Zn6CdO7 (space group #12) by DFT (LDA) -> mean atomic volume 9.7 Å3/atom
SnWSe4 (space group #31), at 2 GPa by rev-vdW-DF2 -> mean atomic volume 23.3 Å3/atom
NbTaLa2O8 (space group #5) by DFT-PBEsol -> mean atomic volume 13.5 Å3/atom
Bi3Sb5 (space group #160) by PET-OMAD-S (machine-learned potential) -> mean atomic volume 31.7 Å3/atom
Si2CGe (space group P3m1) by DFT-PBEsol -> mean atomic volume 14.9 Å3/atom
titanium disulphide (space group #164), +1.5% biaxial strain in the (0001) plane by GFN1-xTB (tight binding) (remark: doubtful: it relaxed to a cell whose proportions differ from the given one's by over 8%) -> mean atomic volume 17.7 Å3/atom; vs experimental value: unstrained TiS2 (P-3m1): volume 19.14 Å³/atom (diffraction)
GeBiSbS4 (space group I-4m2) by vdW-DF-C09 -> mean atomic volume 23.9 Å3/atom
PdAg3 (space group Pnnm) by EAM (force field) -> mean atomic volume 16.4 Å3/atom
NiLa3Ge6 (space group #63) by DFT-PBE -> mean atomic volume 22.8 Å3/atom
HfSSe (space group #156), -2.4% biaxial strain in the (0001) plane by rev-vdW-DF2 -> mean atomic volume 22.7 Å3/atom
AlGaNAs (space group #25), -3% uniaxial strain along [001] by PBE+D3(BJ) -> mean atomic volume 16.1 Å3/atom
CrTiTa2O8 (space group #44) by DFT-PBE -> mean atomic volume 11.3 Å3/atom
Al2Sc2YN5 (space group #107) by DFT-PBEsol -> mean atomic volume 11.0 Å3/atom
Cd2CaPbO4 (space group #123) by DFT-PBEsol -> mean atomic volume 15.1 Å3/atom
ReMo3S5Se3 (space group #156) by rev-vdW-DF2 -> mean atomic volume 18.7 Å3/atom
tungsten sulfide selenide (space group #187), -0.75% uniaxial strain along [11-20] by PBE+D3(BJ) -> mean atomic volume 18.5 Å3/atom
WTi3Si2Ge2 (space group Pm) by PET-OMat-S (machine-learned potential) -> mean atomic volume 15.5 Å3/atom
Pb2GeSn (space group #156) by DFT-r2SCAN -> mean atomic volume 35.1 Å3/atom
tetragonal lead(II) titanate (space group #99), +0.8% uniaxial strain along [110] by DFT-PBEsol -> mean atomic volume 12.5 Å3/atom; vs experimental value: unstrained PbTiO3 (P4mm): volume 12.68 Å³/atom (298 K, diffraction)
diniobium pentoxide (space group #65) by PET-OMAD-S (machine-learned potential) -> mean atomic volume 13.8 Å3/atom; vs experimental value: Nb2O5 (C2/c): volume 11.91 Å³/atom (diffraction)
FeNi (space group #221) by DFT-r2SCAN -> mean atomic volume 11.5 Å3/atom; vs experimental value: FeNi (P4/mmm): volume 11.49 Å³/atom (diffraction)
cadmium gallium oxide spinel by GFN1-xTB (tight binding) -> mean atomic volume 12.3 Å3/atom
m-Ni4B3, -2% biaxial strain in the (100) plane by CHGNet 0.3.0 (machine-learned potential) -> mean atomic volume 8.4 Å3/atom; vs experimental value: unstrained Ni4B3 (C2/c): volume 8.52 Å³/atom (diffraction)
cerium monosilicide (space group #62), -2% uniaxial strain along [010] by CHGNet 0.3.0 (machine-learned potential) -> mean atomic volume 22.8 Å3/atom; vs experimental value: unstrained CeSi (Pnma): volume 24.42 Å³/atom (diffraction)
disilver telluride (space group #139) by DFT (LDA) (remark: doubtful: it relaxed to a cell whose proportions differ from the given one's by over 8%) -> mean atomic volume 23.3 Å3/atom; vs experimental value: Ag2Te (P21/c): volume 22.61 Å³/atom (diffraction)
BiNbLi2O6 (space group #146), -1% uniaxial strain along [0001] by DFT-PBE -> mean atomic volume 12.3 Å3/atom
Ga5SbSe4Te5 (space group #8) by MACE-MPA-0 (machine-learned potential) (remark: doubtful: it relaxed to a cell whose proportions differ from the given one's by over 8%) -> mean atomic volume 30.2 Å3/atom
CrWO6 (space group #139), at 7.5 GPa by DFT-PBEsol (remark: doubtful) -> mean atomic volume 12.2 Å3/atom
GaAlO3 (space group R3c) by PET-MAD-S 1.6 (machine-learned potential) -> mean atomic volume 9.1 Å3/atom
SnSb2O6 (space group #146), R3 order with 45% unlike pairs by DFT-r2SCAN -> mean atomic volume 15.1 Å3/atom
Co6PtNi (space group P-6m2), +1.6% uniaxial strain along [0001] by SevenNet-l3i5 (machine-learned potential) -> mean atomic volume 11.6 Å3/atom
Cs2CuSbF6 (space group P4/mmm) by AM05 -> mean atomic volume 19.9 Å3/atom